First-principles data

r²SCAN0 run on SrBe2F6 [P2] finished: calculated smallest direct gap = 11.30 eV, density ρ = 3.27 g/cm3, energy above the lowest-energy combination of other phases = 61 meV per atom
HSE06 run on CuMnBr4 [I-4] finished: formation enthalpy = -0.86 eV atom⁻¹
r2SCAN run on Sc2OsPt3Zn2 [R3m] finished: volume per atom = 15.5 Å3/atom
r²SCAN+U run on Ca3Fe9O16 [Cm] (remark: the magnetic order is undecided) finished: highest magnetic moment on any atom = 4.01 Bohr magnetons, saturation magnetisation μ_0M_s = 0.56 T, min(E_non-FM) − E_FM = -33 meV per magnetic atom
r²SCAN+rVV10 run on SnCl2 [R-3] finished: net magnetic moment μ = 0.00 μB per atom
r2SCAN run on spinel Mg2GeO4 finished: rigidity modulus = 109 GPa, modulus of elasticity = 272 GPa [lab value: shear modulus 110 GPa (spinel, single crystal, 298 K)]
r²SCAN+rVV10 run on NaCuSnS3 [Cmcm] finished: net magnetic moment μ = 0.00 μB per atom
r2SCAN run on TiVO4 [Cmmm] finished: volume per atom = 10.1 Å3/atom
r2SCAN run on NaLaNb4O12 [I4/mmm] finished: volume per atom = 13.6 Å3/atom
r²SCAN+U run on Li2FeO3 [Fdd2], metal: Li, role: cathode finished: average voltage vs. Li down to 1.5 V = 2.27 V, specific capacity for lithium down to 1.5 V = 398 mAh/g, relative volume change upon reaction with lithium down to 1.5 V = 45 %
r2SCAN run on Cr2(SO4)3 [R-3] finished: highest magnetic moment on any atom = 2.41 Bohr magnetons, saturation magnetisation μ_0M_s = 0.00 T, min(E_non-FM) − E_FM = -3 meV per magnetic atom
r2SCAN run on Li2MnF6 [I-42d] finished: volume per atom = 17.7 Å3/atom [lab value: Li2MnF6 (P-3m1): volume 10.44 Å³/atom (diffraction)]
r2SCAN run on CsKMn2P2 [P4/nmm] finished: density ρ = 3.78 g/cm3, energy above the lowest-energy combination of other phases = -1 meV per atom, cohesive energy E_c = 3.14 eV atom⁻¹
r²SCAN+U run on NaMn2CrO6 [C2/c] finished: formation enthalpy = -2.06 eV atom⁻¹
PBE run on HfIrGe [F-43m] finished: net magnetic moment μ = 0.00 μB per atom
PBE run on Ti6BiSb [R-3] finished: volume per atom = 18.3 Å3/atom
r²SCAN+U run on Ni3O3(OH) [C2/m] finished: highest magnetic moment on any atom = 1.66 Bohr magnetons, saturation magnetisation μ_0M_s = 0.16 T, min(E_non-FM) − E_FM = -77 meV per magnetic atom
r2SCAN run on LuPaRh2 [P2_1/c] finished: net magnetic moment μ = 0.00 μB per atom
a learned potential, which relaxed it where DFT didn't run on LaMgAl2 [P-3m1] finished: volume after relaxation with a machine-learning potential only = 25.09 Å3/atom, formation energy of the structure optimised solely with a machine-learnt potential = -0.209 eV atom⁻¹, energy above hull (E_hull) from relaxation with only a machine learning interatomic potential = 194 meV per atom
r2SCAN run on NaLi2F3 [P-3m1] finished: incompressibility = 67 GPa
r²SCAN+rVV10 run on NaZn4As3 [Amm2] finished: volume per atom = 20.5 Å3/atom [lab value: NaZn4As3 (R-3m): volume 20.61 Å³/atom (200 K, diffraction)]
r²SCANh run on KAgCO3 [Ibca] finished: volume per atom = 14.4 Å3/atom [lab value: volume 14.58 Å³/atom (293 K, diffraction)]
r²SCAN+rVV10 run on Cs2PdPb4 [I4/mcm] finished: density ρ = 6.76 g/cm3, energy above the lowest-energy combination of other phases = -9 meV per atom, cohesive energy E_c = 2.98 eV atom⁻¹, electronic DOS g(E_F) = 0.29 per eV per atom
r2SCAN run on BaTaN2 [P4/nmm] finished: volume per atom = 17.2 Å3/atom